DFT results

ordered Ge₁.₅Si₁.₅C (Pmm2), -3.6% strain along the [001] axis, no transverse cell relaxation | DFT (PBEsol) | density of states N(E) averaged over approximately E_F ± 0.2 eV 0.054 states/eV per atom | E(ε) − E(0) 13.10 meV atom⁻¹ | σ (uniaxial, tension positive) -7.435 GPa
AgYSeTe (R3̄m) | MACE-MPA-0+D3(BJ) (machine-learned potential) | incompressibility 55 GPa
NiCu intermetallic (Pm3̄m) | DFT (PBEsol) | volume 10.8 Å³ per atom
rutile magnesium fluoride (P4₂/mnm), ε_biax = +1% in the (110) plane | QSGW | theoretical minimum vertical band gap 13.65 eV; vs experiment: unstrained MgF2 (P42/mnm): optical gap = 11.8 eV (single crystal, approximate one-photon absorption edge)
silicon (Si) (C2/m) | GFN1-xTB (tight binding) | min. optical phonon freq. at Γ (imag. as negative) 88.72 cm⁻¹
Sc₄TiMnCo₆ intermetallic (P3̄m1) | DFT (r2SCAN) (remark: doubtful) | theoretical electronic band gap 0.00 eV
TaRh₂ intermetallic (Cmmm), ε_biax = +0.75% in the (100) plane | DFT (r2SCAN) | longest Rh–neighbour distance in the first coordination sphere 2.898 angstrom | perpendicular strain ε_⊥ along the (100) normal -0.818 %
Pd₅AuCd₂ intermetallic (I4/mmm) | SevenNet-l3i5 (machine-learned potential) | second-order elastic constant C44 69.40 GPa | Voigt-Reuss-Hill Poisson ratio ν_VRH 0.372 | polycrystalline longitudinal elastic wave velocity v_l 3.961 km/s | polycrystalline transverse sound velocity 1.787 km/s | Debye temperature (elastic) 234.5 K
GeAs₂S₂Te₂ (Pmm2), at p = 0.5 GPa | hybrid DFT (HSE06) (remark: doubtful) | density of states N(E) averaged over approximately E_F ± 0.4 eV 0.267 states/eV per atom
iron selenide Fe₃Se₂ (Cmcm) | PET-OMat-S (machine-learned potential) | min. optical phonon freq. at Γ (imag. as negative) 62.42 cm⁻¹
calcium vanadium oxide Ca₂VO₄ (I4/mmm) | PBEsol+SOC | magnetization M 0.11 μ_B/atom
nickel lead fluoride NiPbF₆ (R3̄) | SCAN | largest on-site spin moment 1.763 Bohr magnetons
lead tin mercury sulfide Pb₂Sn₂HgS₅ (Cm), ε_biax = +1.5% in the (001) plane | DFT (r2SCAN) (remark: doubtful) | harmonic mean of the directional hole effective masses 0.365 m_e
LuPt₂Al₂ intermetallic (P4/nmm) | SevenNet-0 (machine-learned potential) | min. optical phonon freq. at Γ (imag. as negative) 28.40 cm⁻¹
ordered LaAs₀.₈Sb₀.₂ (R3̄m) | SevenNet-l3i5 (machine-learned potential) | min. optical phonon freq. at Γ (imag. as negative) 44.49 cm⁻¹
VRbSiO₄ (Pna2₁) | PBE+U | largest on-site spin moment 1.870 Bohr magnetons
niobium nickel oxide Nb₃NiO₈ (Cm), same cell size and shape as V₃NiO₈ | DFT-LDA (remark: doubtful: a control may not isolate what it is meant to, or may not be quite as described) | magnetization M 0.10 μ_B/atom
rock-salt rubidium fluoride, uniaxial strain ε = +2% along [001] | WC (remark: doubtful) | harmonic mean of the directional hole effective masses 2.707 m_e
InB3P3As (Cm), at 4 GPa | DFT (r2SCAN) | longest B–neighbour distance in the first coordination sphere 2.235 angstrom | (V − V_0)/V_0 -3.294 %
Zn₃Se₂Te (P31m) | N12 | electron band mass 0.11 m_e
Hf₅Al₄ intermetallic (P6₃/mcm) | DFT (r2SCAN) | theoretical electronic band gap 0.00 eV
tin(IV) fluoride (SnF₄) (C2/c), at p = 2 GPa | HSE06+D3 | min. optical phonon freq. at Γ (imag. as negative) 123.7 cm⁻¹
ordered In₀.₄Al₀.₆P₀.₈Sb₀.₂ (Imm2) | DFT (PBEsol) | incompressibility 71 GPa
lead niobium sulfide PbNb₆S₁₆ (Amm2) | DFT (r2SCAN) | density of states N(E) averaged over approximately E_F ± 0.4 eV 0.293 states/eV per atom
BiNbO4 (Cmc21), +1% uniaxial strain along [010] | DFT (PBEsol) | volume 13.8 Å³ per atom; vs experiment: unstrained BiNbO4 (P-1): volume = 13.55 Å³/atom (diffraction)
gold platinum cobalt germanide AuPt₂CoGe₂ (P6̄m2) | DFT (PBEsol) | formation energy per atom 0.00 eV/atom
rubidium zinc gold telluride RbZnAuTe₂ (Cmme), ε_biax = -2.4% in the (010) plane | DFT (r2SCAN) | E(ε) − E(0) 4.128 meV atom⁻¹ | mean in-plane stress σ_∥ (positive = tensile) -0.801 GPa
RuPt4NiSi4 (Amm2) | DFT-LDA (remark: doubtful) | density of states N(E) averaged over approximately E_F ± 0.2 eV 0.413 states/eV per atom
rock-salt niobium carbide, sheared by +2.25% between the [110] and [001] axes | DFT (PBEsol) | E(ε) − E(0) 2.872 meV atom⁻¹ | shear stress τ 3.901 GPa
scandium manganese copper germanide Sc₂MnCuGe₄ (Amm2) | DFT (PBEsol) | volume 15.7 Å³ per atom
Mo3Se4Te2 (P3m1), at 3 GPa | r2SCAN+D3(BJ) | volume 21.4 Å³ per atom
A-type lanthanum oxide, sheared by +1.5% between the [11̄00] and [0001] axes | PBEsol+D3(BJ) | theoretical minimum vertical band gap 3.861 eV; vs experiment: La2O3 (C-form, Ia-3): optical gap = 5.6 eV (film, onset of strong absorption, UV absorption edge)